[r2SCAN] Li2PbSnS2Se2 in P2, no. 3, -0.75% biaxial strain in the (001) plane: energy relative to the unstrained structure = 0.316 meV/atom, half-trace of the in-plane stress tensor (compression negative) = -0.234 GPa
[LDA] rhombohedral perovskite potassium niobate, -3% biaxial strain in the (11-20) plane: effective mass of electrons = 0.40 m₀
[PBEsol] Ca2TaO4 in I4/mmm, no. 139, on the lattice of Sr2TaO4: calculated band-gap energy = 0.00 eV
[PET-OMat-S (machine-learned potential)] CZTS in Ama2, no. 40: E_form = -0.39 eV per atom; vs experiment: Cu2ZnSnS4 (I-4): formation enthalpy -467.6 kJ/mol
[HSE06] Sc4SnSe3 in Cmmm: atomic volume = 21.5 Å3/atom
[HSE06+D3(BJ)] C8H6N2O2Se4 in P-1, no. 2 (remark: doubtful): effective mass of electrons = 0.74 m₀
[HSE06] wurtz-kesterite copper zinc silicon sulfide, -1.5% uniaxial strain along [100]: longest Cu–X distance (X = first-shell neighbor) = 2.372 Å
[WC] Zn5CdSnO8 in Immm, no. 71 (remark: doubtful: it includes the strain energy of another functional's geometry): E_form = -1.31 eV per atom
[LC-ωPBE] Au2MoO4 in Fd-3m, no. 227: calculated band-gap energy = 7.39 eV
[PET-OMAD-S (machine-learned potential)] Si7Ge5 in Cm: atomic volume = 16.4 Å3/atom
[r2SCAN+rVV10] Ni2AuAl4 in R-3m, no. 166: E_form = -0.36 eV per atom
[r2SCAN+rVV10] C5Cl3MnO5Sn in P2_1/c, no. 14, -2% biaxial strain in the (001) plane: effective mass of electrons = 1.82 m₀
[r2SCAN] Co2Ni in C2/m, no. 12: calculated band-gap energy = 0.00 eV
[PET-OMat-S (machine-learned potential)] Cd8S5Se2Te in P3m1, no. 156: C44 = 11.66 GPa, ν_VRH = 0.358, polycrystalline P-wave velocity = 3.693 km s⁻¹, v_t (polycrystal) = 1.736 km s⁻¹, elastic Debye temperature θ_D = 191.1 K
[EAM (force field)] FeCo6Pt7 in C2/m, no. 12, +1% biaxial strain in the (001) plane: atomic volume = 13.0 Å3/atom
[HSE06] SrTe3 in P-42_1m, no. 113: E_form = -0.90 eV per atom
[r2SCAN+D3(BJ)] C8H6Se2 in P2_1/c, no. 14: mean distance d_avg of the 2 nearest atoms from the Se site = 1.872 Å
[AM05] fcc palladium, -1.5% biaxial strain in the (111) plane: atomic volume = 14.2 Å3/atom; vs experiment: unstrained Pd (Fm-3m): volume 14.71 Å³/atom (diffraction)
[LAK] Be2Zn3S5 in R3m, no. 160, at 5 GPa: calculated band-gap energy = 3.46 eV
[r2SCAN] SrCuO6I in P-31c, no. 163, -1% biaxial strain in the (0001) plane: ε_⊥ (normal to the (0001) plane) = 0.945 %
[PBEsol] Ba2Bi2O7 in C2/m, no. 12: calculated band-gap energy = 0.98 eV
[PET-MAD-S 1.6 (machine-learned potential)] SrPb2N2 in P-3m1, no. 164: C44 = 6.11 GPa, ν_VRH = 0.264, polycrystalline P-wave velocity = 2.620 km s⁻¹, v_t (polycrystal) = 1.483 km s⁻¹, elastic Debye temperature θ_D = 174.8 K
[BEEF-vdW] Cu5Zn4Tl in P4/mmm, no. 123: mean density of states in a window of roughly ±0.2 eV centred on E_F = 0.243 states/eV per atom
[SOGGA] Pb2Mn2STe3 in C2/m, no. 12 (remark: not the ground state; doubtful: it includes the strain energy of another functional's geometry): E_form = -0.09 eV per atom
[PBEsol] Au7Ag2In2 in C2/m, no. 12: mean density of states in a window of roughly ±0.4 eV centred on E_F = 0.286 states/eV per atom
[r2SCAN] ZrTaSi3C5 in Cm, no. 8: mean density of states in a window of roughly ±0.2 eV centred on E_F = 0.183 states/eV per atom
[vdW-DF3-opt2] Li3NbSeTe3 in R3m, no. 160: calculated band-gap energy = 1.47 eV
[PBEsol+DMFT] Fe5Si in P-3m1, +1% biaxial strain in the (0001) plane: maximum long-time d-shell magnetic moment in the paramagnetic phase = 2.236 Bohr magnetons, max. d-shell μ_inst = 2.551 Bohr magnetons
[PBEsol] Re3FeCo4 in I4/mmm: atomic volume = 11.7 Å3/atom
[LDA] NiAs-type magnesium sulfide in P6_3/mmc, no. 194 (remark: doubtful: it includes the strain energy of another functional's geometry): total energy with respect to the P63mc structure = -56.57 meV/atom
[PET-OMat-S (machine-learned potential)] SBN50 in P2/m, no. 10, -2.4% biaxial strain in the (100) plane: atomic volume = 14.0 Å3/atom
[HSE06] TaZr4W5 in P4/mmm, no. 123: calculated band-gap energy = 0.00 eV